Simulation summary

Task: estimate the SevenNet-0 (machine-learned potential) result for cubic LiFe3C (space group Pm-3m).
Answer: shear modulus (Hill average) 71.11 GPa, Young's modulus (Hill average) 183.0 GPa, elastic constant C11 338.4 GPa, elastic constant C12 45.53 GPa, elastic constant C44 41.81 GPa and Poisson's ratio (Hill average) 0.287

Task: estimate the r2SCAN+rVV10 result for an ultrathin sheet of orthorhombic SiP2 (space group Pnma) (2-layer-thick film).
Answer: ionization energy 5.83 eV

Q: What does v2-sregTM give for Sc4BiSe2 (space group P21/m)?
A: The density of states within about 0.4 eV of the Fermi level is 0.657 states/eV per atom.

Task: estimate the MS2 result for cubic YbCu4Cd (space group F-43m) (remark: doubtful).
Answer: density of states within about 0.4 eV of the Fermi level 0.484 states/eV per atom

Q: What does HSE06 give for a Cu_Zn center (site 2 of 2) in monoclinic HZn2BO4 (space group P2_1) (substitution level 1/8)?
A: The calculated widest gap near the Fermi level is 3.547 eV, the calculated gap between filled and empty levels is 3.547 eV, the net spin moment of the cell is 1 μB and the largest spin moment on one atom is 0.789 μB.
Measurements on undoped HZn2BO4 (P21) find a band gap of 5.33 eV (powder, 295 K, diffuse reflectance).

Task: estimate the PBEsol result for a Se_Ge center in antiperovskite Sr3GeO (space group Pnma) (substitution level 1/8) (remark: doubtful).
Answer: net spin moment of the cell 0.483 μB and largest spin moment on one atom 0.011 μB

Q: What does r2SCAN give for tetragonal MgNb2Ir3(1 1 0) surface (space group P4/mmm) (8.3 Å thick)?
A: The work function is 4.47 eV.

Task: estimate the PET-MAD-S 1.6 (machine-learned potential) result for tetragonal YRhBi2 (space group P4/nmm).
Answer: formation energy -0.62 eV per atom

Task: estimate the PBEsol result for orthorhombic IrAgGe2(1 0 0) surface (space group Pmn2_1) (7.4 Å thick).
Answer: mean distance to the nearest neighbour 2.455 Å, distance between the film's outermost nuclei 6.499 Å and shortest distance between two atoms 2.368 Å

Q: What does PET-MAD-S 1.6 (machine-learned potential) give for an As_Se center (10-fold site) in monoclinic Sr2Bi2O2Se3 (space group C2/m) (substitution level 1/9)?
A: The substitution energy is 1.67 eV.

Q: What does WC give for hexagonal CaMgAl(10-10) surface (space group P-62m) (6.8 Å thick) (remark: doubtful)?
A: The density of states within about 0.2 eV of the Fermi level is 0.816 states/eV per atom.

Task: estimate the PBEsol result for orthorhombic ordered Hg0.5Zn0.5S(0 1 0) surface (space group Pna2_1) (15.9 Å thick).
Answer: electron affinity 4.62 eV

Q: What does r2SCAN+rVV10 give for a neutral Pd_i center in monoclinic Y3RhPd2InSn2 (space group Cm) (cell size N_atoms = 27)?
A: The density of states within about 0.4 eV of the Fermi level is 0.445 states/eV per atom.

Task: estimate the HSE03 result for the (010) surface of Tl2ZrSe3 (space group P21/m) (4.0 Å film).
Answer: calculated smallest direct gap 2.448 eV

Task: estimate the HSE06 result for a (11-20) surface slab of MgCN2 (approx. thickness 8 Å, Zn instead of the outermost Mg).
Answer: ionization energy 6.39 eV

Q: What does PBEsol give for the (010) surface of YS2 (space group C2/m) (4.3 Å film)?
A: The surface energy is 0.66 J/m².

Q: What does r2SCAN give for HfTiTe3 (space group P21/m)?
A: The formation energy is -0.87 eV per atom.

Q: What does r2SCAN give for orthorhombic TiNb2Si6 (space group C222)?
A: The density of states within about 0.2 eV of the Fermi level is 0.242 states/eV per atom.

Q: What does PET-OMat-S (machine-learned potential) give for a neutral Va_Zn center in hexagonal Hf4ZnGaN2 (space group P-6m2) (32-atom supercell, referenced to the pure elements)?
A: The formation energy is 1.87 eV.

Task: estimate the r2SCAN result for cubic Mn13Si3 (space group Pm-3m) (remark: doubtful).
Answer: lattice constant a 5.713 Å

Task: estimate the r2SCAN+D3(BJ)-ATM result for double perovskite Sr2YTaO6(0 1 0) surface (8.8 Å thick).
Answer: calculated band gap 3.98 eV
In experiments on bulk Sr2YTaO6 (P21/c), the optical gap is 4.7 eV (at room temperature, from the onset of optical absorption).

Q: What does PBEsol give for the (100) surface of RuCo4Ni2 (space group I4mm) (5.0 Å film) (remark: doubtful: the cells may differ in a second way, such as a distortion that only some of them made, so their differences needn't come from the stated change)?
A: The density of states within about 0.2 eV of the Fermi level is 1.388 states/eV per atom, the spin polarisation near the Fermi level is -52.71 % and the largest spin moment on one atom is 1.882 μB.

Task: estimate the optB88-vdW result for the (110) surface of Sr2PtH6 (space group Cmce) (10.3 Å film).
Answer: electron affinity 1.76 eV

Q: What does PBEsol give for orthorhombic Au2Al (space group Pnma)?
A: The formation energy is -0.37 eV per atom.
Measurements on Au2Al (phase not stated) find a formation enthalpy of -25 kcal/mol (298 K).